DFT results

r²SCAN predicts that tetragonal Zr$_2$TcIn (P4/mmm, no. 123) has a D$_{calc}$ of 8.22 g/cm^3, an E$_{compound}$ − E$_{competing}$ phases of -9 meV per atom, an atomization energy per atom of 5.46 eV per atom and a DOS at the Fermi level of 0.26 per eV per atom. Experimentally, CuInS2 (I-42d) has a formation enthalpy of -221.7 kJ/mol. r²SCAN+rVV10 gives chalcopyrite CuInS$_2$ a ΔH$_f$ of -0.63 eV per atom.